Simulation summary

* Co₃TaTi₄ (P4/mmm), uniaxial strain ∥ [110]: +0.8%: WC density of states within about 0.2 eV of the Fermi energy 1.031 states/eV per atom
* Co₂IrNb (P4/mmm), -1.6% (110) biaxial strain: r2SCAN+rVV10 density of states within about 0.2 eV of the Fermi energy 0.688 states/eV per atom, Fermi velocity averaged over the Fermi surface 3.438 10⁵ m/s, E_strain 12.36 meV/atom, avg. in-plane stress (+ = tension) -9.686 GPa
* Y2RuNi3 (R-3m): rVV10 density of states within about 0.2 eV of the Fermi energy 0.969 states/eV per atom
* Ga₃Ru₂ (I4/mmm), +1.5% strain along [100], no Poisson relaxation: DFT (PBEsol) density of states within about 0.2 eV of the Fermi energy 0.422 states/eV per atom, E_strain 2.942 meV/atom, σ_uniaxial (tensile > 0) 4.473 GPa
* HfP₂ScTi₂ (I4mm): r2SCAN meta-GGA density of states within about 0.2 eV of the Fermi energy 0.641 states/eV per atom, directionally averaged bare plasma frequency 3.755 eV, intraband plasma frequency ωp (E ∥ ab) 4.253 eV, Drude plasma frequency for light polarized along c 2.472 eV, directionally averaged resistivity–mean free path product 13.69 10⁻¹⁶ Ω m², resistivity–mean free path product in the basal plane 10.70 10⁻¹⁶ Ω m²
* C₄MoTa₂W (Amm2): BEEF-vdW density of states within about 0.2 eV of the Fermi energy 0.647 states/eV per atom
* Rh5Pb3 (Cmmm): DFT-LDA density of states within about 0.2 eV of the Fermi energy 0.635 states/eV per atom
* Ta₂W₃Zr (P4/mmm): HSE03 density of states within about 0.2 eV of the Fermi energy 0.885 states/eV per atom
* LiNSr₂Te (P4/mmm), lattice fixed to that of LiCa₂NTe: r2SCAN meta-GGA density of states within about 0.2 eV of the Fermi energy 0.119 states/eV per atom
* ordered Sn₀.₅Ge₀.₅ (P-6m2), +1.5% strain along [0001], no Poisson relaxation: MS0 density of states within about 0.2 eV of the Fermi energy 0.032 states/eV per atom
* Ta₄TiW (P4/mmm): r2SCAN meta-GGA density of states within about 0.2 eV of the Fermi energy 1.381 states/eV per atom, directionally averaged bare plasma frequency 6.628 eV, intraband plasma frequency ωp (E ∥ ab) 7.165 eV, Drude plasma frequency for light polarized along c 5.397 eV, directionally averaged resistivity–mean free path product 5.631 10⁻¹⁶ Ω m², resistivity–mean free path product in the basal plane 4.745 10⁻¹⁶ Ω m²
* BaZnGe (P63/mmc), +0.8% biaxial strain in the (0001) plane: r2SCAN meta-GGA density of states within about 0.2 eV of the Fermi energy 0.170 states/eV per atom, E_strain 0.963 meV/atom, avg. in-plane stress (+ = tension) 0.759 GPa
* TiRu2 (Cmcm): DFT (PBEsol) density of states within about 0.2 eV of the Fermi energy 1.155 states/eV per atom, directionally averaged resistivity–mean free path product 8.996 10⁻¹⁶ Ω m²
* MnRh2Al3 (P4/mmm), +1.5% biaxial strain in the (001) plane, other dimensions held: revTPSS density of states within about 0.2 eV of the Fermi energy 0.326 states/eV per atom, spin polarisation in the vicinity of the Fermi level 11.48 %, maximum site-projected spin moment 2.593 μB
* Co₄GaY (F-43m), uniaxial strain ∥ [001]: -3%: r2SCAN meta-GGA density of states within about 0.2 eV of the Fermi energy 0.889 states/eV per atom, spin polarisation in the vicinity of the Fermi level -44.56 %, maximum site-projected spin moment 1.800 μB, E_strain -3.862 meV/atom, σ_uniaxial (tensile > 0) 1.002 GPa [observed: unstrained Co4GaY (alloy, P6/mmm): ordered moment 1 μB (for Co, 293 K, neutron powder diffraction)]
* VW (P2₁/m): HISS density of states within about 0.2 eV of the Fermi energy 0.610 states/eV per atom, Fermi velocity averaged over the Fermi surface 5.626 10⁵ m/s, ΔE (vs. Cmmm phase) 7.71 meV/atom
* F₄K₂Nb (I4/mmm): r2SCAN meta-GGA density of states within about 0.2 eV of the Fermi energy 0.764 states/eV per atom
* CGd₃Sc (Pm-3m): DFT (PBEsol) density of states within about 0.2 eV of the Fermi energy 1.479 states/eV per atom, spin polarisation in the vicinity of the Fermi level 11.68 %, GH 31.31 GPa, isotropic Young's modulus in the Voigt–Reuss–Hill (VRH) scheme 80.10 GPa, elastic stiffness c11 102.5 GPa, elastic stiffness c12 39.42 GPa
* CdSiSr (I-4m2), lattice fixed to that of SrAgSi: TM density of states within about 0.2 eV of the Fermi energy 0.510 states/eV per atom
* PtSb₂ (Fm-3m): WC density of states within about 0.2 eV of the Fermi energy 0.342 states/eV per atom, Fermi velocity averaged over the Fermi surface 7.233 10⁵ m/s
* HfLuN (P-6m2), lattice fixed to that of ScHfN: LDA (VWN) density of states within about 0.2 eV of the Fermi energy 0.361 states/eV per atom
* Bi₂O₂Te (I4/mmm), +0.8% (001) biaxial strain: TM density of states within about 0.2 eV of the Fermi energy 0.048 states/eV per atom, E_strain 1.114 meV/atom, avg. in-plane stress (+ = tension) 1.353 GPa
* CaPd₂Y (P4/mmm): SG4 density of states within about 0.2 eV of the Fermi energy 0.489 states/eV per atom, Fermi velocity averaged over the Fermi surface 5.927 10⁵ m/s
* ScTaC2 (R-3m): HSE12 density of states within about 0.2 eV of the Fermi energy 0.087 states/eV per atom